First-principles data

r2SCAN predicts that tetragonal Fe5Ni4 (I4/mmm) has a maximum local magnetic moment of 3.00 μ_B, a net magnetization of 1.95 T, an absolute value of the spin polarization at E_F of 32 % and an energy by which FM order is favored over the best competing order of 103 meV per magnetic atom.
r²SCAN+U gives MgMnSiO4 olivine a maximum local magnetic moment of 4.24 μ_B, a net magnetization of 0.00 T and an energy by which FM order is favored over the best competing order of -14 meV per magnetic atom.
r2SCAN gives monoclinic Fe5Ga2Si (C2/m) a maximum local magnetic moment of 2.77 μ_B, a net magnetization of 1.50 T and an absolute value of the spin polarization at E_F of 38 %.
r2SCAN gives MoMn2B4 (Immm) a maximum local magnetic moment of 2.21 μ_B, a net magnetization of 0.83 T, an absolute value of the spin polarization at E_F of 23 % and an energy by which FM order is favored over the best competing order of 13 meV per magnetic atom.
r²SCAN+U+rVV10 gives Sr4CoSbO8 (Cmmm) a maximum local magnetic moment of 2.99 μ_B, a net magnetization of 0.00 T and an energy by which FM order is favored over the best competing order of -20 meV per magnetic atom.
r²SCAN+rVV10 predicts that double perovskite Ba2NiMoO6 has a maximum local magnetic moment of 1.66 μ_B, a net magnetization of 0.00 T and an energy by which FM order is favored over the best competing order of -28 meV per magnetic atom. Measurements on Ba2NiMoO6 (Fm-3m) find an ordered moment of 2.04 μB (for Ni, neutron powder diffraction).
r2SCAN gives orthorhombic La2CoSn4 (Amm2) a maximum local magnetic moment of 1.32 μ_B, a net magnetization of 0.00 T, an absolute value of the spin polarization at E_F of 0.00 % and an energy by which FM order is favored over the best competing order of -23 meV per magnetic atom.
r2SCAN gives YFe2Al10 (Cmcm) a maximum local magnetic moment of 0.85 μ_B, a net magnetization of 0.00 T, an absolute value of the spin polarization at E_F of 0.00 % and an energy by which FM order is favored over the best competing order of -6 meV per magnetic atom.
r²SCAN+U predicts that triclinic NiV4(PO4)6 (P-1) has a maximum local magnetic moment of 1.73 μ_B, a net magnetization of 0.00 T and an energy by which FM order is favored over the best competing order of -4 meV per magnetic atom.
r2SCAN gives orthorhombic Co5Al6 (Immm) (remark: the magnetic order is undecided) a maximum local magnetic moment of 0.52 μ_B, a net magnetization of 0.00 T, an absolute value of the spin polarization at E_F of 0.00 % and an energy by which FM order is favored over the best competing order of -3 meV per magnetic atom.
r2SCAN predicts that tetragonal Pd4Cu (I4/mmm) (remark: the magnetic order is undecided) has a maximum local magnetic moment of 0.35 μ_B, a net magnetization of 0.18 T, an absolute value of the spin polarization at E_F of 63 % and an energy by which FM order is favored over the best competing order of 1 meV per magnetic atom.
r2SCAN predicts that trigonal HfTaSe4 (P3m1) (remark: the magnetic order is undecided) has a maximum local magnetic moment of 0.45 μ_B, a net magnetization of 0.06 T, an absolute value of the spin polarization at E_F of 65 % and an energy by which FM order is favored over the best competing order of -3 meV per magnetic atom.
r²SCAN+U+rVV10 predicts that trigonal PbMn2Cl6 (P-31m) has a maximum local magnetic moment of 4.49 μ_B, a net magnetization of 0.00 T and an energy by which FM order is favored over the best competing order of -2 meV per magnetic atom.
vdW-DF-cx gives hexagonal Sc3Al (P63/mmc) (remark: the magnetic order is undecided) a maximum local magnetic moment of 0.08 μ_B, a net magnetization of 0.05 T, an absolute value of the spin polarization at E_F of 7 % and an energy by which FM order is favored over the best competing order of 0.0 meV per magnetic atom.
r²SCAN+U predicts that CuCrTeO6 (P42nm) has a maximum local magnetic moment of 2.25 μ_B, a net magnetization of 0.13 T, an absolute value of the spin polarization at E_F of 100 % and an energy by which FM order is favored over the best competing order of -72 meV per magnetic atom.
r²SCAN+U predicts that triclinic NiAsO3 (P-1) has a maximum local magnetic moment of 1.70 μ_B, a net magnetization of 0.00 T and an energy by which FM order is favored over the best competing order of -13 meV per magnetic atom.